Simulation summary

compound  space group  system  theory  remark  result  observed
ScPd5P  P4/mmm  -  DFT (LDA)  -  density of states N(E) averaged over approximately EF ± 0.2 eV 0.258 states/eV per atom  -
Mn2AlGe  I4mm  -  HSEsol  doubtful: the average over energy may be far from the value at the Fermi level itself, and can even change the other way  density of states N(E) averaged over approximately EF ± 0.2 eV 0.240 states/eV per atom  -
ScMnNi4  F-43m  -  LDA (VWN)  -  density of states N(E) averaged over approximately EF ± 0.2 eV 0.909 states/eV per atom; spin polarization P close to the Fermi level -40.59 %; largest single-site spin moment (m_max) 3.743 Bohr magnetons  -
MoPt2-type Pt₂V  -  (010) plane strained biaxially by -2.25%, remaining dimensions unchanged  rev-vdW-DF2  -  density of states N(E) averaged over approximately EF ± 0.2 eV 0.640 states/eV per atom; Fermi velocity averaged over the Fermi surface 5.012 10⁵ m/s; energy relative to the unstrained structure 28.38 meV per atom; mean in-plane stress σ∥ (positive = tensile) -14.89 GPa  -
RhCaAs  P-6m2  -  DFT (LDA)  -  density of states N(E) averaged over approximately EF ± 0.2 eV 0.769 states/eV per atom; Fermi velocity averaged over the Fermi surface 4.470 10⁵ m/s  -
Au₂LiSi  Fm-3m  -  AM05  -  density of states N(E) averaged over approximately EF ± 0.2 eV 0.255 states/eV per atom; Fermi velocity averaged over the Fermi surface 9.982 10⁵ m/s; arithmetic mean of the Voigt and Reuss shear moduli 29.85 GPa; Hill-averaged Young's modulus 82.22 GPa; C11 126.9 GPa; C12 104.2 GPa  -
Zn₂Co₂Ge  P-3m1  under uniaxial strain of -2.4% in the [11-20] direction, other dimensions fixed  DFT (PBEsol)  -  density of states N(E) averaged over approximately EF ± 0.2 eV 0.615 states/eV per atom; energy relative to the unstrained structure 6.322 meV per atom; uniaxial normal stress (compression negative) -6.492 GPa  -
Bi₂HgInP₂  Pm  -  HSE12  -  density of states N(E) averaged over approximately EF ± 0.2 eV 0.312 states/eV per atom  -
Cu₄FeS₄  I-42m  ε_[001] = +3%, uniaxial  HISS  -  density of states N(E) averaged over approximately EF ± 0.2 eV 0.266 states/eV per atom; spin polarization P close to the Fermi level 89.39 %; largest single-site spin moment (m_max) 3.703 Bohr magnetons; energy relative to the unstrained structure 2.828 meV per atom; uniaxial normal stress (compression negative) 1.764 GPa  -
CaPtGaAl2  I4mm  -  hybrid DFT (HSE06)  -  density of states N(E) averaged over approximately EF ± 0.2 eV 0.344 states/eV per atom  -
PtAu3  C2/m  +2.4% biaxial strain in the (001) plane  DFT (PBEsol)  doubtful: the average over energy may be far from the value at the Fermi level itself, and can even change the other way  density of states N(E) averaged over approximately EF ± 0.2 eV 0.383 states/eV per atom  -
V5Ir  Cmmm  -  DFT (PBEsol)  -  density of states N(E) averaged over approximately EF ± 0.2 eV 0.772 states/eV per atom; arithmetic mean of the Voigt and Reuss shear moduli 90.87 GPa; Hill-averaged Young's modulus 241.9 GPa; VRH Poisson's ratio 0.331; speed of sound (longitudinal, polycrystalline) 6.145 km/s; S-wave velocity of the polycrystalline material 3.089 km/s  -
BaMgZn  P4/nmm  on the lattice of BaMgAu  hybrid DFT (HSE06)  doubtful: the average over energy may be far from the value at the Fermi level itself, and can even change the other way  density of states N(E) averaged over approximately EF ± 0.2 eV 0.563 states/eV per atom  -
PtSnS₃Te  P3m1  -  r2SCAN-L  -  density of states N(E) averaged over approximately EF ± 0.2 eV 0.255 states/eV per atom  -
In₂Zn  I4/mcm  -  WC  -  density of states N(E) averaged over approximately EF ± 0.2 eV 0.373 states/eV per atom  -
Cu2Sb-type AlMnGe  P4/nmm  under biaxial strain of +2% in the (110) plane  DFT (LDA)  -  density of states N(E) averaged over approximately EF ± 0.2 eV 0.517 states/eV per atom; spin polarization P close to the Fermi level -7.48 %; largest single-site spin moment (m_max) 2.215 Bohr magnetons; energy relative to the unstrained structure 9.103 meV per atom; mean in-plane stress σ∥ (positive = tensile) 5.457 GPa  unstrained AlMnGe (P4/nmm): ordered moment = 1.4 μB (powder, for Mn, neutron diffraction)